Calculated properties

We ran DFT (PBE) on RuRh2Pd5 (R-3m) and found that its ΔEf is 0.0 eV atom⁻¹. We ran r2SCAN meta-GGA on orthorhombic OsHfSi (Ama2, orthorhombic) and found that its ΔEf is -0.9 eV atom⁻¹. When tetragonal Ba₂ClF₃ (P4/nmm, tetragonal) is calculated with r2SCAN meta-GGA, the ΔEf is -3.9 eV atom⁻¹. When CaAuSn (Imm2) is calculated with DFT (PBE), the ΔEf is -0.7 eV atom⁻¹. When triclinic PdNiHg₂S₄ (P1̄, triclinic) is calculated with r2SCAN+rVV10, the ΔEf is -0.3 eV atom⁻¹. When trigonal Cd₄I₇Cl (P3m1, trigonal) is calculated with r2SCAN+rVV10, the ΔEf is -0.8 eV atom⁻¹. When tetragonal Fe₂MnO₄ (I4̄2d, tetragonal) is calculated with r2SCAN+U, the ΔEf is -1.7 eV atom⁻¹. Measurements on Fe2MnO4 (spinel, Fd-3m) find a formation enthalpy of -292.8 kcal/mol (298 K, galvanic cell EMF). We ran r2SCAN+rVV10 on trigonal AcC₉ (P3̄m1, trigonal) and found that its ΔEf is -0.1 eV atom⁻¹. When LaAcS3 (Pnma) is calculated with r2SCAN+rVV10, the ΔEf is -2.6 eV atom⁻¹. When YMn2B2 (I4/mmm) is calculated with DFT (PBE), the ΔEf is -0.4 eV atom⁻¹. When cubic IrSbP (P2₁3, cubic) is calculated with r2SCAN meta-GGA, the ΔEf is -0.4 eV atom⁻¹. When trigonal MoTe₂ (P3m1, trigonal) is calculated with r2SCAN+D4, the ΔEf is -0.2 eV atom⁻¹. Experimentally, MoTe2 (P21/m) has a formation enthalpy of -84 kJ/mol (powder, 298.15 K, quoted from O'Hare and Hope). When orthorhombic Fe₃Mn₆Se₁₀ (C222, orthorhombic) is calculated with r2SCAN meta-GGA, the ΔEf is -0.7 eV atom⁻¹. When tetragonal BePt₂LaSi (P4/nmm, tetragonal) is calculated with DFT (PBE), the ΔEf is -0.9 eV atom⁻¹. We ran r2SCAN+rVV10 on orthorhombic CaSrRbCl₅ (Ima2, orthorhombic) and found that its ΔEf is -2.7 eV atom⁻¹. We ran r2SCAN+rVV10 on Mo2ReO8 (C2/m) and found that its ΔEf is -1.9 eV atom⁻¹. We ran r2SCAN+rVV10 on monoclinic V₂O₅ (P2₁/m, monoclinic) and found that its ΔEf is -2.5 eV atom⁻¹. Experimentally, V2O5 (Pmmn) has a formation enthalpy of -1550 kJ/mol (298 K, Kubaschewski thermochemical tables). We ran r2SCAN+U on Ca3Fe9O16 (Cm) and found that its ΔEf is -2.0 eV atom⁻¹. We ran r2SCAN+U on monoclinic TcVOF₅ (P2/c, monoclinic) and found that its ΔEf is -2.6 eV atom⁻¹. When rhombohedral Ag₂MgNd (R3̄m, rhombohedral) is calculated with r2SCAN meta-GGA, the ΔEf is -0.3 eV atom⁻¹. When hexagonal Re₃Nb₃Rb₂Te₆ (P6̄, hexagonal) is calculated with r2SCAN meta-GGA, the ΔEf is -0.6 eV atom⁻¹. We ran r2SCAN meta-GGA on monoclinic Bi₃PbO₈ (C2, monoclinic) and found that its ΔEf is -1.0 eV atom⁻¹. When cubic TiRaF₆ (Fm3̄m, cubic) is calculated with HSE06 hybrid DFT, the ΔEf is -3.8 eV atom⁻¹. When Al(OH)F2·H2O (Cmc21) is calculated with r2SCAN+rVV10, the ΔEf is -2.3 eV atom⁻¹.